First-principles data

Compound & Symmetry & Case & experimental value & Method & Calculated energy band gap [eV] \\
\hline
Al2PAs & P-4m2 & (100) surface, 9.9 Å film & - & DFT-HSE06 & 1.51 \\
rocksalt strontium telluride & - & (1 1 0) surface plane, thickness t = 4.7 Å & bulk SrTe (Fm-3m): smallest direct gap 3.6 eV (optical spectroscopy) & HSE06+D3(BJ) & 2.98 \\